Simulation summary

1. Rh5Eu2B4 (space group Fmmm): r²SCAN fractional change in magnetic moment per fractional change in volume 0.08, bulk modulus −V(∂P/∂V) 174 GPa
2. rock-salt GaTe (space group Fm-3m): r²SCAN incompressibility 54 GPa; vs experimental value: GaTe (C2/m): bulk modulus 30 GPa (lattice constants under pressure)